First-principles data

- tetragonal Ga3PAs2 (I-4m2), +1.2% biaxial strain in the (001) plane: r²SCAN lattice constant a 4.005 Å, lattice constant c 16.59 Å, density 4.868 g/cm³, mean distance to the nearest neighbour 2.424 Å, shortest distance from Ga to its first shell of neighbours 2.398 Å, longest distance from Ga to its first shell of neighbours 2.452 Å
- triclinic CsH2N (P1): PBEsol lattice constant a 4.165 Å, lattice constant b 4.468 Å, lattice constant c 4.499 Å, density 3.347 g/cm³, mean distance to the nearest neighbour 1.515 Å; vs experiment: CsH2N (tetragonal, P4/nmm): density = 3.7 g/cm³ (298 K)
- rhombohedral Li3TaSSe3 (R3m): r²SCAN lattice constant a 8.671 Å, lattice constant c 11.06 Å, density 3.256 g/cm³, mean distance to the nearest neighbour 2.401 Å, mean distance from Li to its 4 nearest neighbours 2.603 Å
- orthorhombic LaMnSi3 (Fmm2): r²SCAN lattice constant a 5.957 Å, lattice constant b 5.958 Å, lattice constant c 9.866 Å, density 5.276 g/cm³, mean distance to the nearest neighbour 2.434 Å, mean distance from Mn to its 5 nearest neighbours 2.297 Å
- Ba2Cu3O5 (Cmmm): PBEsol lattice constant a 3.960 Å, lattice constant b 19.34 Å, lattice constant c 3.816 Å, density 6.196 g/cm³, mean distance to the nearest neighbour 2.066 Å
- tetragonal GaAl5P6 (P-4m2), at 1 GPa: r²SCAN lattice constant a 3.855 Å, lattice constant c 16.33 Å, density 2.671 g/cm³, mean distance to the nearest neighbour 2.359 Å, shortest distance from Al to its first shell of neighbours 2.357 Å, longest distance from Al to its first shell of neighbours 2.361 Å
- tetragonal CdAs2 (I4122): HSE06 lattice constant a 8.062 Å, lattice constant c 4.706 Å, density 5.694 g/cm³, mean distance to the nearest neighbour 2.532 Å, shortest distance from Cd to its first shell of neighbours 2.727 Å, longest distance from Cd to its first shell of neighbours 2.727 Å; vs experiment: a = 7.95, c = 4.68 Å (tetragonal), density = 5.8 g/cm³ (directly measured)
- tetragonal Sr3Al2O6 (I4/mmm), -0.8% biaxial strain in the (001) plane: r²SCAN lattice constant a 3.721 Å, lattice constant c 20.30 Å, density 4.878 g/cm³, mean distance to the nearest neighbour 2.035 Å, shortest distance from O to its first shell of neighbours 1.802 Å, longest distance from O to its first shell of neighbours 1.897 Å
- orthorhombic NbGa (Cmcm): r²SCAN lattice constant a 3.543 Å, lattice constant b 9.926 Å, lattice constant c 3.748 Å, density 8.197 g/cm³, mean distance to the nearest neighbour 2.540 Å, shortest distance from Nb to its first shell of neighbours 2.637 Å
- orthorhombic Al4CO4 (Cmc21), +1% biaxial strain in the (001) plane: r²SCAN lattice constant a 5.795 Å, lattice constant b 8.624 Å, lattice constant c 9.017 Å, density 2.711 g/cm³, mean distance to the nearest neighbour 1.806 Å, shortest distance from C to its first shell of neighbours 1.905 Å; vs experiment: Al4CO4 (Cmc21): a = 5.76, b = 8.537, c = 9.121 Å (diffraction, on the paper's own axes)
- hexagonal MgZnO2 (P-6m2), at 1.5 GPa: PBEsol lattice constant a 3.464 Å, lattice constant c 4.266 Å, density 4.559 g/cm³, mean distance to the nearest neighbour 2.000 Å, shortest distance from O to its first shell of neighbours 2.000 Å, longest distance from O to its first shell of neighbours 2.133 Å
- rhombohedral Sc5Al2N7 (R-3m): r²SCAN lattice constant a 3.101 Å, lattice constant c 52.90 Å, density 4.262 g/cm³, mean distance to the nearest neighbour 2.175 Å, shortest distance from Al to its first shell of neighbours 2.115 Å, longest distance from Al to its first shell of neighbours 2.115 Å
- tetragonal BaSrLa4Zn2O10 (I422): r²SCAN lattice constant a 6.871 Å, lattice constant c 11.50 Å, density 6.552 g/cm³, mean distance to the nearest neighbour 2.201 Å
- tetragonal MgSc2Pd3 (P4/mmm): PBEsol lattice constant a 3.283 Å, lattice constant c 9.379 Å, density 7.121 g/cm³, mean distance to the nearest neighbour 2.792 Å
- tetragonal Cd2ZnSe3 (I-4m2): r²SCAN lattice constant a 4.209 Å, lattice constant c 18.10 Å, density 5.459 g/cm³, mean distance to the nearest neighbour 2.564 Å, shortest distance from Se to its first shell of neighbours 2.484 Å, longest distance from Se to its first shell of neighbours 2.647 Å
- tetragonal CaTi2Ir3 (P4/mmm): PBEsol lattice constant a 3.030 Å, lattice constant c 10.57 Å, density 12.19 g/cm³, mean distance to the nearest neighbour 2.664 Å
- alpha-TiPt, -1% biaxial strain in the (001) plane: r²SCAN lattice constant a 4.556 Å, lattice constant b 2.733 Å, lattice constant c 4.890 Å, density 13.25 g/cm³, mean distance to the nearest neighbour 2.717 Å, shortest distance from Ti to its first shell of neighbours 2.717 Å; vs experiment: TiPt (Pmma): a = 4.59 Å (powder, X-ray diffraction, on the paper's own axes)
- tetragonal RhNiSb (P4/nmm): r²SCAN lattice constant a 3.752 Å, lattice constant c 6.511 Å, density 10.27 g/cm³, mean distance to the nearest neighbour 2.527 Å
- monoclinic Si (C2/m): r²SCAN lattice constant a 13.84 Å, lattice constant b 3.849 Å, lattice constant c 6.337 Å, density 2.226 g/cm³, mean distance to the nearest neighbour 2.340 Å, β of the conventional cell 96.79 °; vs experiment: Si (α): density = 2.33 g/cm³ (298 K)
- orthorhombic HfSn3O8 (Pmmm): r²SCAN lattice constant a 3.201 Å, lattice constant b 6.756 Å, lattice constant c 6.784 Å, density 7.500 g/cm³, mean distance to the nearest neighbour 2.066 Å
- orthorhombic Ir2PdZn3 (Cmmm): r²SCAN lattice constant a 4.230 Å, lattice constant b 12.69 Å, lattice constant c 3.043 Å, density 13.97 g/cm³, mean distance to the nearest neighbour 2.597 Å
- rhombohedral SbAlF6 (R-3): r²SCAN lattice constant a 5.178 Å, lattice constant c 13.99 Å, density 4.029 g/cm³, mean distance to the nearest neighbour 1.861 Å
- InBSb2 (P-4m2): r²SCAN lattice constant a 4.104 Å, lattice constant c 12.26 Å, density 5.934 g/cm³, mean distance to the nearest neighbour 2.523 Å, shortest distance from B to its first shell of neighbours 2.386 Å, longest distance from B to its first shell of neighbours 2.392 Å
- Mg3Zn2O5 (I4/mmm): r²SCAN lattice constant a 2.991 Å, lattice constant c 21.17 Å, density 4.975 g/cm³, mean distance to the nearest neighbour 2.098 Å, shortest distance from O to its first shell of neighbours 2.081 Å, longest distance from O to its first shell of neighbours 2.156 Å